Computed values

At the r2SCAN level, VTiCN (P4/mmm) shows a calculated band gap of 0.00 eV.
According to HSE06@PBE, a 2D slab of ZnGeBr6 has a calculated band gap of 2.62 eV.
At the LDA level, CaSrTi2O6 (Amm2) shows a calculated band gap of 1.94 eV.
At the PBE level, Mg3Zn2CdTe6 (P31m) shows a calculated band gap of 1.40 eV.
At the mBJ level, GeSb2S4 (I-4m2) shows a calculated band gap of 0.00 eV.
According to PBE, CaCd2P2 (P-3m1) (-1.6% uniaxial strain along [11-20]) has a calculated band gap of 0.90 eV. Experimentally, unstrained CaCd2P2 (P-3m1) has a band gap of 1.58 eV (powder, photoluminescence).
According to PBEsol, Sb2RuAlO6 (C2/m) has a calculated band gap of 0.00 eV.
At the HSE06@PBE level, MoW3Se6Te2 (Pmm2) (uniaxially strained by +1% along [001]) shows a calculated band gap of 1.15 eV.
According to LDA, NbBiSe4 (P-6m2) (-1.2% equibiaxial strain in (0001)) has a calculated band gap of 0.00 eV.
According to PBE, PbSnNi3S2 (R-3m) (+2% equibiaxial strain in (0001)) has a calculated band gap of 0.00 eV.
According to HSE06@PBE, ZnPbSSe (P3m1) (uniaxial ε_[0001] = +3%, ε⊥ = 0) has a calculated band gap of 1.06 eV.
At the PBE0@PBE level, alpha-silicon nitride (P31c) (+1.6% equibiaxial strain in (0001)) shows a calculated band gap of 6.55 eV. Measurements on unstrained Si3N4 (P31c) find an optical gap of 5.6 eV (powder, diffuse reflectance edge).
According to RPBE, ordered Ge0.4Si0.6 (Cm) (under an applied pressure of 3 GPa) has a calculated band gap of 0.56 eV.
At the WC+U level, C15 Laves phase BaPd2 (Fd-3m) shows a calculated band gap of 0.00 eV.
According to HSE03, GaNaS2 (P-6m2) (constrained to the InGaS2 lattice) has a calculated band gap of 0.00 eV.
According to TASK, Mg4CdZnO6 (P-3m1) has a calculated band gap of 3.55 eV.
According to HSE06, MoSeTe (P-6m2) has a calculated band gap of 1.03 eV.
According to r2SCAN, ordered Sn0.4Si0.6 (Cm) (-2% equibiaxial strain in (001)) has a calculated band gap of 0.00 eV.
According to PBE0@PBE, Zr2Pb4Sb2O13 (Imm2) (uniaxially strained by -2.4% along [100]) has a calculated band gap of 3.22 eV.
At the HSE06 level, gamma-Zn3P2O8 (P21/c) (+4.5% shear strain between [001] and [010]) shows a calculated band gap of 5.57 eV.
According to LDA, SnSi2 (I-4m2) ((110) in-plane biaxial strain of +1.6%, no out-of-plane cell relaxation) has a calculated band gap of 0.17 eV.
According to r2SCAN, Al3Ta3C5 (P6_3/mmc) (constrained to the Zr3Al3C5 lattice) has a calculated band gap of 0.00 eV.
At the PBE level, Ti8Si7Ge (P2/m) (+2.4% uniaxial strain along [100], other dimensions held) shows a calculated band gap of 0.00 eV.
According to HSE06@PBE, Pb3Cs4GeBr12 (Im-3m) has a calculated band gap of 1.89 eV.